Simulation summary

compound, space group, system, theory, remark, result, experiment
SiGe, "Pmma, orthorhombic", "aluminum at the silicon position, 1 in 16", PBEsol, -, energy of substitution 0.49 eV, -
Ti3AlCrN5, Cm, -, PET-OMat-S (machine-learned potential), -, V/N 9.2 Å^3/atom, -
Al₂InPAs₂, "Cm, monoclinic", -, PBEsol, -, ΔHf -0.38 eV/atom, -
Ni₂BaP₂, "I4/mmm, tetragonal", -, LDA, -, N(E) within ~0.2 eV of EF 0.730 states/eV per atom, -
GaAlN2, P3m1, "neutral Al vacancy, 36-atom cell, from the pure elements", SevenNet-l3i5 (machine-learned potential), -, formation energy 9.39 eV, -
rutile germanium(IV) oxide, "P4₂/mnm, tetragonal", -, PW91, -, calculated max. energy gap near EF 1.560 eV; calculated E_LUMO − E_HOMO 1.560 eV, band gap 4.68 eV (rutile)
AlInCdS₄, "R3m, rhombohedral", -, PBE+D3(BJ), -, V/N 22.7 Å^3/atom, -
ferroelectric LiNbO3, R3c, -, r²SCAN, -, G_Hill 66.91 GPa; Young's modulus (Voigt–Reuss–Hill average) 168.6 GPa; elastic constant C11 206.9 GPa; elastic constant C12 62.28 GPa; elastic constant C13 69.03 GPa; elastic constant C33 240.9 GPa, "shear modulus 66.2 GPa (trigonal, single crystal, 293 K, Hill average of single-crystal constants, adiabatic, resonance), Young's modulus 170 GPa, C11 201.25 GPa (single crystal, constant electric field, Brillouin scattering), C12 53 GPa (single crystal, constant field), C13 75 GPa (trigonal, single crystal, 293 K, ultrasonic), C33 234.3 GPa (296 K, ultrasonic velocities)"
PbSiGe₂(100), "Pmn2₁, orthorhombic", 8.4 Å film, LDA, -, EA 4.67 eV, -
rocksalt baria(110), "Fm-3m, cubic", 9.8 Å film, HSE06@PBE, -, calculated energy band gap 2.65 eV, bulk BaO (Fm-3m): band gap 3.95 eV
gallium(III) antimonide, -, "(110)-oriented film, about 9 Å thick", PBEsol+D3, -, EA 3.85 eV, -
carbon, -, "silicon at a substitutional site in a sheet, 1 in 32", PBE+D3(BJ), doubtful, EA 4.01 eV, -
Rb₄HCl₃(110), "P4/mmm, tetragonal", 12.9 Å film, PBE0@PBE, -, EA 0.50 eV, -
titanium(IV) oxide(010), "Pnma, orthorhombic", 7.4 Å film, RPBE+U, doubtful: it includes the strain energy of another functional's geometry, surface energy γ 0.31 J/m^2, "TiO2 (rutile, P42/mnm): mean surface energy 2.2 J/m² (anhydrous surface)"
WMo, Ama2, -, PBE, -, V/N 16.3 Å^3/atom, -
GaRhTh, "P31m, trigonal", "neutral gallium-on-rhodium antisite defect (next to 3 Ga and 6 Th), 27-atom cell", r²SCAN, -, N(E) within ~0.4 eV of EF 0.589 states/eV per atom, -
zincblende cadmium(II) telluride, "F-43m, cubic", "arsenic at the tellurium position, 1 in 16", MACE-MPA-0 (machine-learned potential), -, energy of substitution 0.80 eV, -
Ge₄O₂SeTe, "Pm, monoclinic", -, rVV10, -, density 4.930 g/cm^3; avg. NN distance rNN 2.262 Å; lattice parameter a 4.821 Å; unit-cell parameter b 3.705 Å; c 9.978 Å; lattice parameter β (conventional cell) 90.83 degrees, -
C54 titanium digermanide(010), -, 4.3 Å film, r²SCAN+rVV10, -, N(E) within ~0.2 eV of EF 0.607 states/eV per atom, -
MoWSi₄(100), "Cmmm, orthorhombic", 6.7 Å film, PBE, -, electron work function 4.24 eV, -
Zn₄SO₃, "P-43m, cubic", -, SevenNet-0 (machine-learned potential), -, compression modulus 104 GPa, -
As4P3Br3, Cm, "sheet, 1 layer", GLLB-SC, -, calculated energy band gap 1.57 eV, -
LiBSTe, "Pmm2, orthorhombic", "neutral vacant lithium site, 32-atom cell", PBEsol, -, N(E) within ~0.4 eV of EF 0.168 states/eV per atom, -
ZnMgO₂, "P3m1, trigonal", "copper at the zinc position (site 2 of 2), 1 in 8", PBEsol, -, net spin magnetization integrated over the cell 1 Bohr magnetons; maximum local spin moment 0.568 Bohr magnetons, -
Co₆MoTa, "P4/mmm, tetragonal", "scandium at the tantalum position, 1 in 4", r²SCAN, doubtful: it includes the strain energy of another functional's geometry, energy of substitution 0.32 eV, -
SnSiO₄, "Pmmm, orthorhombic", -, LDA, doubtful: it includes the strain energy of another functional's geometry, ΔHf -2.32 eV/atom, -
Pt2S2SeTe, Pm, "As substituting for Te, 25% As", PBE+rVV10L, -, N(E) within ~0.4 eV of EF 0.222 states/eV per atom, -
Ta2Te, P4/nmm, "sheet, 2 layers", rev-vdW-DF2, -, avg. NN distance rNN 2.882 Å; thickness between the outermost atoms 18.67 Å; mean interlayer spacing ⟨d⟩ 10.95 Å, -
rocksalt yttrium monoarsenide(001), -, 5.8 Å film, PET-OMAD-S (machine-learned potential), -, surface energy γ 0.75 J/m^2, -
Zn₄Li₄Sb₃P, "P-43m, cubic", -, PET-MAD-S 1.6 (machine-learned potential), -, ΔHf -0.48 eV/atom, -
GaAl₂As₃(100), "I-4m2, tetragonal", 8.0 Å film, HSE06, -, calculated minimum direct band gap 2.316 eV, -
WTi₂Si₆, "C222, orthorhombic", "neutral titanium-on-tungsten antisite defect, 36-atom cell, from the pure elements", r²SCAN+rVV10, doubtful: it includes the strain energy of another functional's geometry, formation energy -0.60 eV, -